{"formula": "Ge2ScGa3S8", "sg": "C222, #21", "xc": "DFT-PBE", "V/N [Å^3/atom]": 19.7}
{"formula": "ordered W0.75Mo0.25Se2", "sg": "Pmm2, #25", "case": "ε_biax = +1.5% in the (010) plane", "xc": "PBE+D3(BJ)", "calculated E_g (direct) [eV]": 1.140}
{"formula": "Y2O3", "sg": "P-421c, #114", "case": "ε_biax = +1.6% in the (110) plane", "xc": "DFT-r2SCAN", "calculated E_g (direct) [eV]": 3.845, "measured": "unstrained Y2O3 (Ia-3): band gap 5.6 eV (approximate value)"}
{"formula": "ordered Ge0.5Sn0.5O2", "sg": "Cmmm, #65", "case": "-1.5% [010] uniaxial strain", "xc": "SevenNet-l3i5 (machine-learned potential)", "min. optical phonon freq. at Γ (imag. as negative) [1/cm]": 119.1}
{"formula": "HfTiC", "sg": "R3m, #160", "case": "ε_biax = +1.5% in the (10-10) plane", "xc": "DFT (LDA)", "electronic density of states near the Fermi level (within about 0.2 eV) [states/eV per atom]": 0.597, "avg. Fermi velocity v_F [10⁵ m/s]": 3.126}
{"formula": "Fe2IrPt3Ni2", "sg": "Pmmm, #47", "xc": "DFT-PBEsol", "crystal density [g/cm³]": 15.93, "mean nearest-neighbour distance [angstrom]": 2.612, "lattice parameter a [angstrom]": 3.790, "unit-cell edge length b [angstrom]": 3.829, "length of lattice vector c [angstrom]": 7.232, "average nearest-neighbor distance at the 12-coordinate Ir site [angstrom]": 2.639}
{"formula": "SnSi4C5", "sg": "Imm2", "case": "+1% biaxial strain in the (001) plane, other dimensions held", "xc": "DFT-PBEsol", "remark": "doubtful", "static k value": 11.4}
{"formula": "Mn2CoFeGe2", "sg": "P-6m2, #187", "xc": "MACE-MPA-0 (machine-learned potential)", "min. optical phonon freq. at Γ (imag. as negative) [1/cm]": -78.58}
{"formula": "Ba2TaIrO6", "sg": "P4/mmm", "case": "+3% biaxial strain in the (001) plane", "xc": "DFT (LDA)", "V/N [Å^3/atom]": 13.6}
{"formula": "VTi3Si2Ge2", "sg": "Pmmm", "xc": "PET-MAD-S 1.6 (machine-learned potential)", "ΔE_f [eV/atom]": -0.40}
{"formula": "HfSnSe4", "sg": "C2/m, #12", "case": "+3.6% biaxial strain in (100), no Poisson relaxation", "xc": "PET-OMat-S+D3(BJ) (machine-learned potential)", "E_strained − E_unstrained [meV atom⁻¹]": 25.89, "⟨σ_∥⟩ (tension positive) [GPa]": 4.118}
{"formula": "β-Li2TiO3", "case": "+2% biaxial strain in (100), no Poisson relaxation", "xc": "DFT-PBEsol", "calculated bandgap [eV]": 3.09}
{"formula": "MgCd2ZnTe4", "sg": "I-4", "case": "+0.5% biaxial strain in the (001) plane", "xc": "PET-OMat-S (machine-learned potential)", "E_strained − E_unstrained [meV atom⁻¹]": 0.201, "⟨σ_∥⟩ (tension positive) [GPa]": 0.194}
{"formula": "HfWO5", "sg": "Pmm2", "case": "-1% biaxial strain in the (001) plane", "xc": "DFT-r2SCAN", "remark": "doubtful", "directional harmonic mean hole mass ⟨1/m_h*⟩⁻¹ [mₑ]": 1.160}
{"formula": "YAlP2", "sg": "P3m1, #156", "xc": "PET-OMat-S (machine-learned potential)", "remark": "without LO-TO splitting", "highest phonon wavenumber at q = 0 (without LO–TO splitting) [1/cm]": 394}
{"formula": "ordered Hf0.25Zr0.75O2", "sg": "I-42m, #121", "case": "ε_biax = -3.6% in the (001) plane", "xc": "GLLB-SC", "calculated bandgap [eV]": 7.67}
{"formula": "Si7C3Ge4", "sg": "R3m, #160", "case": "ε_biax = -2% in the (0001) plane", "xc": "DFT-PBE", "electronic density of states near the Fermi level (within about 0.4 eV) [states/eV per atom]": 0.170, "⟨σ_∥⟩ (tension positive) [GPa]": -2.995}
{"formula": "SrHfSe3", "sg": "Pm-3m, #221", "xc": "MACE-MPA-0 (machine-learned potential)", "min. optical phonon freq. at Γ (imag. as negative) [1/cm]": -52.97}
{"formula": "Hf3VO8", "sg": "P-4m2, #115", "xc": "PET-OMat-S (machine-learned potential)", "min. optical phonon freq. at Γ (imag. as negative) [1/cm]": -82.37}
{"formula": "In3Sb", "sg": "Pmm2, #25", "case": "ε_biax = -2.4% in the (100) plane", "xc": "DFT-PBE", "remark": "doubtful", "electronic density of states near the Fermi level (within about 0.2 eV) [states/eV per atom]": 0.488, "avg. Fermi velocity v_F [10⁵ m/s]": 7.473, "E_strained − E_unstrained [meV atom⁻¹]": 7.947}
{"formula": "MgZnO2", "sg": "P-4m2", "case": "-3% biaxial strain in the (001) plane", "xc": "DFT-PBE", "calculated bandgap [eV]": 2.08, "measured": "Mg0.5Zn0.5O (alloy): band gap 4.5 eV (film)"}
{"formula": "rocksalt ZrN", "sg": "Fm-3m, #225", "xc": "DFT-r2SCAN", "electronic density of states near the Fermi level (within about 0.2 eV) [states/eV per atom]": 0.309, "avg. Fermi velocity v_F [10⁵ m/s]": 10.84}
{"formula": "Li2AuBi", "sg": "F-43m, #216", "xc": "AM05", "ΔE_f [eV/atom]": -0.41}
{"formula": "ZrBrCl", "sg": "P4/nmm", "xc": "PET-OMat-S (machine-learned potential)", "Hill-averaged shear modulus G_H [GPa]": 37.79, "VRH Young's modulus [GPa]": 90.80, "elastic modulus C11 [GPa]": 99.71, "elastic modulus C12 [GPa]": 38.55, "elastic modulus C13 [GPa]": 14.69, "elastic modulus C33 [GPa]": 120.7}
{"formula": "α-quartz GeO2", "sg": "P3221", "xc": "PET-OMAD-S (machine-learned potential)", "V/N [Å^3/atom]": 13.6, "measured": "volume 13.54 Å³/atom (298 K, diffraction)"}
{"formula": "PbZr2CGe2", "sg": "I-4m2", "xc": "DFT-PBE", "remark": "doubtful: it includes the strain energy of another functional's geometry", "ΔE_f [eV/atom]": 0.04}
{"formula": "ZrSiC2", "sg": "P63mc", "case": "-1% biaxial strain in the (0001) plane", "xc": "PET-OMAD-S (machine-learned potential)", "V/N [Å^3/atom]": 13.1}
{"formula": "TiRuO3", "sg": "R3c", "xc": "SevenNet-l3i5 (machine-learned potential)", "remark": "doubtful: it relaxed to a cell whose proportions differ from the given one's by over 8%", "min. optical phonon freq. at Γ (imag. as negative) [1/cm]": -40.45}
{"formula": "Li4CaSe2I2", "sg": "P4/mmm", "xc": "GW (G₀W₀@PBE)", "calculated bandgap [eV]": 4.56}
{"formula": "Ba2InSbO6", "sg": "R-3, #148", "xc": "HSE06@PBE", "calculated bandgap [eV]": 2.56}
{"formula": "fcc Ir", "sg": "Fm-3m", "xc": "DFT-PBE", "V/N [Å^3/atom]": 14.4, "measured": "volume 14.15 Å³/atom (diffraction)"}
{"formula": "TiVO4", "sg": "P-421m, #113", "case": "+1.5% [110] uniaxial strain", "xc": "DFT-PBEsol", "average transverse strain [%]": -0.174}